Simulation summary

* Hf2V2W3 (R-3m): r²SCAN+D3(BJ) average volume per atom 16.2 Å3/atom
* SrRhZnAl2 (I4mm): PBEsol average volume per atom 19.6 Å3/atom
* Cu2Si (copper silicide) (P-62m, #189): SCAN+rVV10 average volume per atom 11.8 Å3/atom
* LaLu2Y3Bi6 intermetallic (C2/m, #12): HSE06 average volume per atom 31.8 Å3/atom
* Ti4CSb2N (P-3m1, #164): r²SCAN+SOC average volume per atom 14.7 Å3/atom
* In5As3Sb2 (R3m): r2SCAN average volume per atom 31.2 Å3/atom
* Sr2RuH6 (strontium ruthenium hydride) (Fm-3m, #225), +1% equibiaxial strain in (001): LDA average volume per atom 11.7 Å3/atom [expt.: unstrained Sr2RuH6 (Fm-3m): volume = 12.19 Å³/atom (diffraction)]
* wurtzite InP (P63mc), -3% biaxial strain in the (10-10) plane: r2SCAN average volume per atom 24.8 Å3/atom [expt.: unstrained InP (F-43m): volume = 25.27 Å³/atom (diffraction)]
* SrSiNb2O8 (C2/m, #12): HSE06 average volume per atom 14.6 Å3/atom
* TiPdGe (P-62m): AM05 average volume per atom 15.2 Å3/atom [expt.: volume = 15.52 Å³/atom (293 K, diffraction)]
* LiTlInNbTe4 (I222, #23): PBEsol average volume per atom 30.4 Å3/atom
* Sc2InGaN4 (P2/m), +0.8% biaxial strain in the (001) plane: r2SCAN average volume per atom 11.4 Å3/atom
* KNaTl2I4 (potassium sodium thallium iodide) (P2/m, #10), ε_[100] = -1.5%, uniaxial: SevenNet-l3i5 (machine-learned potential) average volume per atom 42.7 Å3/atom
* La2InTe (Cmcm): PBEsol average volume per atom 32.3 Å3/atom
* HfInSn (Cmcm): HSE12s average volume per atom 22.3 Å3/atom
* RbLiCaTe2 (rubidium lithium calcium telluride) (I-4m2, #119): SCAN average volume per atom 37.1 Å3/atom
* Sr4GeSeI2 (P2/m): HSE06 average volume per atom 37.0 Å3/atom
* PtRhB2 (I-4m2): r²SCAN+D3(BJ)+SOC average volume per atom 13.2 Å3/atom
* Hf2Ge (I4/mcm), +1.5% uniaxial strain along [100]: PET-OMat-S (machine-learned potential) average volume per atom 19.6 Å3/atom
* Mg2PtCu intermetallic (Fm-3m, #225): r2SCAN average volume per atom 15.3 Å3/atom
* Cu2S (copper sulfide) (C2/m, #12): r²SCAN+D3(BJ) (remark: doubtful) average volume per atom 14.1 Å3/atom [expt.: Cu2S (P43212): volume = 15.02 Å³/atom (diffraction)]
* Hf8AlPb3 (P422): HSE06 average volume per atom 22.6 Å3/atom
* RaPdI6 (radium palladium iodide) (R-3m, #166): PET-MAD-S 1.6 (machine-learned potential) average volume per atom 39.1 Å3/atom
* Sr2LaAgF8 (I4/mmm): MS0 average volume per atom 16.3 Å3/atom